formula, symmetry, case, functional, remark, computed E_g^dir [eV], experiment
ZnGeN2, #160, P = 10 GPa, HSEsol, -, 0.738, "ZnGeN2 (beta-NaFeO2-type orthorhombic, Pna21) at ambient pressure: band gap 3.4 eV (powder, UV-vis diffuse reflectance)"
lead tin titanium oxide (Pb3SnTi2O9), #123, -, DFT-HSE06, -, 2.904, -
ordered Cd0.75Zn0.25Se, #4, -, DFT-PBEsol, -, 0.647, -
SnPtS2Se2, #6, P = 4 GPa, DFT-HSE06, "doubtful: the step to a band edge, which was taken from another method's bands, may not hold here", 0.498, -